cubic TiRu (space group Pm3̄m), under 3 GPa pressure / PBEsol / atomic volume: 13.9 Å3/atom; vs experiment: TiRu (Pm-3m) at ambient pressure: volume 14.47 Å³/atom (diffraction)
monoclinic Na₂CoNiO₃ (space group C2/c) / PBE+U / atomic volume: 12.6 Å3/atom
tetragonal Al₂SbP (space group P4̄m2), ordered, space group Pm, 67% unlike pairs / MACE-MPA-0 (machine-learned potential) / atomic volume: 24.7 Å3/atom
monoclinic FeNbO₂Se₂ (space group P2/m), nonmagnetic calculation / rev-vdW-DF2 / atomic volume: 15.6 Å3/atom
brookite titanium dioxide (space group Pbca), +3% isotropic strain within the (100) plane / GFN1-xTB (tight binding) / atomic volume: 9.9 Å3/atom; vs experiment: unstrained TiO2 (Pbca): volume 10.72 Å³/atom (diffraction)
orthorhombic SnSiGe₂ (space group Pmm2) / PET-MAD-S 1.6 (machine-learned potential) / atomic volume: 25.1 Å3/atom
rhombohedral CdHgSeTe (space group R3m), uniaxially strained by +0.5% along [0001] / LDA / atomic volume: 30.8 Å3/atom
cubic InTe (indium monotelluride) (space group Fm3̄m) / r2SCAN / atomic volume: 30.1 Å3/atom; vs experiment: volume 29.22 Å³/atom (diffraction)
monoclinic Ba₂LaNbO₆ (space group C2/m), -3% isotropic strain within the (100) plane / PET-OMAD-S+D3(BJ) (machine-learned potential) / atomic volume: 15.2 Å3/atom; vs experiment: unstrained Ba2LaNbO6 (C2/m): volume 16.10 Å³/atom (diffraction)
rhombohedral V₂MnCoBi₂ (space group R3m) / MACE-MPA-0 (machine-learned potential) / atomic volume: 17.8 Å3/atom
trigonal ZnCdTe₂ (space group P3m1), uniaxially strained by -0.75% along [112̄0] / PBE / atomic volume: 32.8 Å3/atom
orthorhombic AlB₃N₃As (space group Pmm2) / PBE+D3(BJ) / atomic volume: 17.5 Å3/atom